Computed values

## delta-VN
r2SCAN+D3(BJ) results
calculated band gap: 0.0 eV
experiment: band gap 0 eV (NaCl type, a metal, no gap)

## orthorhombic MgGeN2 in Pna21
r2SCAN50 results
calculated widest gap near the Fermi level: 7.066 eV
calculated gap between filled and empty levels: 7.066 eV
experiment: MgGeN2 (Pna21): band gap 4.28 eV (film, optical transmittance)

## tetragonal Ni6SiSb in P4/mmm, Bi atom occupying a Sb lattice site (Bi_Sb), 1 in every 4 substituted
MS0 results
density of states within about 0.4 eV of the Fermi level: 0.700 states/eV per atom

## Sr3ZrFe2O9 in P-3m1, neutral Fe vacancy, 45-atom cell
HSE12s results
net spin moment of the cell: 16 μB
largest spin moment on one atom: 3.514 μB